Computed values

Formula; Space group; Case; Method; Remark; Result; experiment
rhombohedral Be1 Hg1 Se4 Zn2; R3m, rhombohedral; +1% uniaxial strain parallel to [0001]; r2SCAN; -; volume per atom 23.0 A^3/atom; -
Cs2NaLi2Br5; P1; -1.5% uniaxial strain along [100]; HSE12; -; calculated band gap E_g 5.83 eV; -
hexagonal Cr1 N2 Zr1; P-6, hexagonal; -; r2SCAN; -; "theoretical density 6.563 g cm⁻³; avg. NN distance r_NN 2.013 Å; a-axis length 5.135 Å; c 5.693 Å; average first-shell bond length around the Cr site 2.030 Å"; -
CaPdBN; P4/nmm; +3% biaxial strain in the (110) plane; SevenNet-l3i5 (machine-learned potential); -; volume per atom 14.4 A^3/atom; -
tetragonal Ag1 Pd1 Ti8 Zn2; I4/mmm, tetragonal; +1% uniaxial strain parallel to [001]; r²SCAN+D3(BJ)-ATM; -; calculated band gap E_g 0.00 eV; -
PbCO3; R32; on the lattice of BaCO3; r2SCAN; -; calculated lowest direct band-gap energy E_dir 3.468 eV; unstrained PbCO3 (Pnma): band gap 4.4 eV
trigonal Al1 Ba2 Ga1 H2 Sn2; P3m1, trigonal; +1.5% uniaxial strain parallel to [0001]; r2SCAN; -; volume per atom 24.6 A^3/atom; -
monoclinic Ba1 Si4 Sr1; P2/m, monoclinic; -; SevenNet-0 (machine-learned potential); -; ΔE_f -0.38 eV atom⁻¹; -
cubic Mn1 Si1; Pm-3m, cubic; -; revTPSS; -; volume per atom 10.5 A^3/atom; Mn1 Si1 (P213): volume 11.82 Å³/atom (diffraction)
PbZnSe2; P4/mmm; -; PET-OMat-S (machine-learned potential); -; ΔE_f -0.33 eV atom⁻¹; -
orthorhombic Fe6 Ni1 Pd5; Immm, orthorhombic; -; PBEsol+DMFT; -; "max. long-lived d moment (PM state) 2.718 μB; largest instantaneous d-electron local moment 2.879 μB"; -
rhombohedral Ca1 Cd1 O6 S1 Zn1; R3, rhombohedral; -; HSE06; doubtful: the cells may differ in a second way, such as a distortion that only some of them made, so their differences needn't come from the stated change; calculated band gap E_g 3.92 eV; -
monoclinic Ag2 Au1 In4; C2/m, monoclinic; -; r2SCAN; -; bulk modulus K 60 GPa; -
tetragonal Ba2 Bi1 N6 Sc1; P4/mmm, tetragonal; +2.4% uniaxial strain parallel to [110]; r2SCAN; -; "a-axis length 4.354 Å; c 8.561 Å; theoretical density 6.274 g cm⁻³; avg. NN distance r_NN 2.326 Å; minimum first-shell distance around Sc 2.124 Å; longest Sc bond length in the first coordination shell 2.177 Å"; -
orthorhombic Hg1 Pb1 Se4 Sn2; Cmmm, orthorhombic; -; PBEsol; doubtful; density of states N(E) averaged over approximately E_F ± 0.4 eV 0.232 states/eV per atom; -
monoclinic Cu2 Ge1 S1 Te3 Zn1; Cm, monoclinic; (001) biaxial strain, ε = -2.4%; r2SCAN; -; "density of states N(E) averaged over approximately E_F ± 0.2 eV 0.043 states/eV per atom; elastic strain energy 7.096 meV atom⁻¹; mean in-plane stress (negative in compression) -1.942 GPa"; -
tetragonal Fe2 Ni2 Pt5 Si1; P4/mmm, tetragonal; -; OFR2; -; "density of states N(E) averaged over approximately E_F ± 0.2 eV 0.924 states/eV per atom; spin polarization near E_F -50.79 %; largest local magnetic moment (spin contribution) 3.002 μB"; -
cubic Ga1 Lu1 O3; Pm-3m, cubic; -; WC; -; hole effective mass (harmonic mean over directions) 0.772 m₀; -
C8H18N2Te4; C2/m; -; HSE06+D3(BJ); -; volume per atom 13.5 A^3/atom; -
orthorhombic CaVO3; -; -; PBEsol; -; bulk modulus K 202 GPa; -
orthorhombic Cd1 Mn1 O1 S1; Pmmn, orthorhombic; spin-parallel state; PBEsol; -; "density of states N(E) averaged over approximately E_F ± 0.4 eV 0.336 states/eV per atom; spin polarization near E_F 17.58 %; largest local magnetic moment (spin contribution) 3.873 μB"; -
orthorhombic Cu2 Ga1 Ge3 Sr2; Amm2, orthorhombic; -; optB88-vdW; -; volume per atom 21.9 A^3/atom; -
tetragonal In1 Li8; I4/mmm, tetragonal; -; SCAN; -; calculated band gap E_g 0.00 eV; -
tetragonal Al1 W1 Zr2; P4/mmm, tetragonal; -; PET-MAD-S 1.6 (machine-learned potential); -; bulk modulus K 111 GPa; -